Compound & Symmetry & measured & Method & Result \\
\hline
Na8Mg9Al6SiP16 & Cm & - & r2SCAN meta-GGA & theoretical density 2.17 g/cm³; energy relative to competing phases -3 meV atom⁻¹; cohesive energy 3.38 eV per atom \\
FeSi-type RuSi & P213 & band gap 0.31 eV (activated resistivity) & evGW0 from r²SCAN & minimum direct band gap (evGW0) 0.60 eV \\
Ti22Ta2O49 & Pmm2 & - & r²SCAN+U & volume 11.4 Å³/atom \\
(201)-oriented La2InGe2 surface & P4/mbm & - & r2SCAN meta-GGA & surface energy σ 0.85 J m-2 \\